| Crystal | Symmetry | Method | Volume [Å³ per atom] | experimental value |
|---|---|---|---|---|
| W2STeSe2 | #8 | vdW-DF2 | 24.1 | - |
| Cd2Hg2S3Te | Pm | PBEsol+D3(BJ) | 26.3 | - |
| HfZr<sub>2</sub>SiO<sub>8</sub> | I-42m | PBEsol | 10.6 | - |
| YAl<sub>2</sub> | P6/mmm | r2SCAN | 21.1 | - |
| Zr<sub>4</sub>RuCu | P4/mmm | SevenNet-0 (machine-learned potential) | 19.7 | - |
| TiNb<sub>2</sub>Mo<sub>2</sub>N<sub>5</sub> | P3m1 | r2SCAN | 10.3 | - |
| BaAl<sub>2</sub>O<sub>4</sub> | Ama2 | PBEsol | 14.7 | BaAl2O4 (P6322): volume 14.88 Å³/atom (diffraction) |
| In<sub>2</sub>GaAlAs<sub>4</sub> | Amm2 | r2SCAN | 25.5 | - |